DFT results

1. tetragonal intermetallic TaFe2Pt in No. 123: PBEsol calculated bandgap energy 0.0 eV
2. monoclinic MoSnTa2S6Se2 in No. 6, superlattice period 1 + 1: HSE06 D(E) averaged from about 0.4 eV below to about 0.4 eV above E_F 0.265 states/eV per atom
3. La4Pd4CuAg in Pmmm, 1 + 1 superlattice: PET-OMat-S (machine-learned potential) E_f -0.6 eV/atom
4. orthorhombic nickel digermanide in No. 58: SG4 volume per atom 15 Å^3/atom
5. tetragonal magnesium aluminum selenide MgAl2Se4 in No. 82: PBEsol elastic stiffness coefficient c33 49.62 GPa, elastic stiffness coefficient c44 29.64 GPa, ν_VRH 0.276, aggregate compressional wave velocity V_P 4.036 km s⁻¹, S-wave velocity of the polycrystalline material 2.244 km s⁻¹, θ_D from the mean sound velocity 254.5 K
6. trigonal indium gallium arsenide InGaAs2 in No. 156, superlattice period 1 + 1: MACE-MPA-0+D3(BJ) (machine-learned potential) θ_D from the mean sound velocity 241.7 K
7. monoclinic iridium silicide IrSi2 in No. 12: PET-OMAD-S (machine-learned potential) volume per atom 15 Å^3/atom
8. trigonal barium calcium mercury germanide BaCaHg2Ge2 in No. 164, superlattice period 1 + 1: PET-MAD-S 1.6 (machine-learned potential) E_f -0.6 eV/atom
9. monoclinic calcium bismuth oxide CaBi2O4 in No. 12: revM06 optical absorption threshold at 10 per micron 5.492 eV, spectral reflectance at 589 nm 12.96 %, real refractive index (589 nm) 2.125, extinction coefficient at 589 nm 0.000, real refractive index (193 nm) 3.091, extinction coefficient at 193 nm 0.674
10. monoclinic intermetallic Hf2WAl2Ga in No. 12: HSE06 D(E) averaged from about 0.4 eV below to about 0.4 eV above E_F 0.430 states/eV per atom
11. BeAlGaTe4 in I-4, 1 + 1 superlattice: HSE06 E_f -0.5 eV/atom
12. monoclinic intermetallic Ti4InPb in No. 12, superlattice period 2 + 2: r2SCAN density 7.558 g/cm^3, mean nearest-neighbour distance 2.877 Å, a 13.55 Å, cell length b 3.840 Å, lattice constant c 8.675 Å, lattice parameter β (conventional cell) 90.16 deg
13. tetragonal chromium molybdenum boride CrMoB in No. 125, superlattice period 2 + 2: HSE06 D(E) averaged from about 0.4 eV below to about 0.4 eV above E_F 0.508 states/eV per atom
14. monoclinic intermetallic Pt2Cu3Au3 in No. 10, superlattice period 1 + 1: PET-OMAD-S (machine-learned potential) B_0 183 GPa
15. monoclinic Al2SeSCl2 in No. 6: CAM-B3LYP optical absorption threshold at 10 per micron 8.267 eV, spectral reflectance at 589 nm 8.027 %, real refractive index (589 nm) 1.791, extinction coefficient at 589 nm 0.000, real refractive index (193 nm) 2.036, extinction coefficient at 193 nm 0.000
16. CoPdMnNi in R-3m, 4 + 4 superlattice: r2SCAN net magnetization 1.7 Bohr magnetons per atom
17. tetragonal intermetallic ZrNbAl in No. 129: LDA spectral reflectance at 589 nm 50.88 %, real refractive index (589 nm) 3.403, extinction coefficient at 589 nm 2.885, real refractive index (193 nm) 1.637, extinction coefficient at 193 nm 1.865
18. monoclinic rubidium copper silver phosphide Rb4CuAgP2 in No. 12, superlattice period 1 + 1: r2SCAN volume per atom 30 Å^3/atom
19. hexagonal Ru2BC in No. 187, superlattice period 2 + 2: MS-PBEl D(E) averaged from about 0.4 eV below to about 0.4 eV above E_F 0.337 states/eV per atom
20. tetragonal potassium zinc cadmium fluoride K2ZnCdF6 in No. 123, superlattice period 1 + 1: BLYP+D3(BJ) electron band mass 0.46 mₑ
21. SrH2S2, 2D form, bilayer, 0° twist, H atop Sr: r2SCAN+D3(BJ) calculated bandgap energy 4.2 eV
22. VCr2 in Fd-3m: SevenNet-l3i5 (machine-learned potential) E_f -0.1 eV/atom
23. rhombohedral Al2PSb in No. 166: PBEsol volume per atom 19 Å^3/atom
24. cubic intermetallic TiNbCo4 in No. 216, superlattice period 1 + 1: MS2 D(E) averaged from about 0.4 eV below to about 0.4 eV above E_F 1.109 states/eV per atom, spin polarisation of the electronic states near the Fermi level 11.50 %, highest spin moment of any atom 1.010 μB
25. hexagonal titanium monoselenide in No. 187: r2SCAN volume per atom 17 Å^3/atom [experiment: TiSe (P63/mmc): volume = 17.06 Å³/atom (diffraction)]
26. tetragonal potassium silver fluoride K2AgF5 in No. 123: PET-MAD-S 1.6 (machine-learned potential) E_f -2.1 eV/atom
27. hexagonal intermetallic UCuSn in No. 194: r2SCAN net magnetization 1.0 Bohr magnetons per atom
28. tetragonal potassium gold arsenide KAu2As in No. 122: PBEsol electron band mass 0.24 mₑ
29. monoclinic Li2Se2AsPS2 in No. 6, superlattice period 2 + 2: PBEsol density 3.714 g/cm^3, mean nearest-neighbour distance 2.343 Å, a 3.775 Å, cell length b 3.663 Å, lattice constant c 22.15 Å, lattice parameter β (conventional cell) 93.40 deg
30. tetragonal intermetallic Cr4Ga in No. 87: AM05 (remark: doubtful: it includes the strain energy of another functional's geometry) E_f 0.0 eV/atom
31. orthorhombic niobium silicide Nb3Si in No. 59: AM05 calculated bandgap energy 0.0 eV [experiment: Nb3Si (phase not stated): band gap = 0 eV (a metal, no gap)]
32. tetragonal strontium calcium titanium oxide SrCaTi2O6 in No. 123, superlattice period 2 + 2: HSE06 optical absorption threshold at 10 per micron 4.222 eV, spectral reflectance at 589 nm 14.24 %, real refractive index (589 nm) 2.212, extinction coefficient at 589 nm 0.000, real refractive index (193 nm) 2.254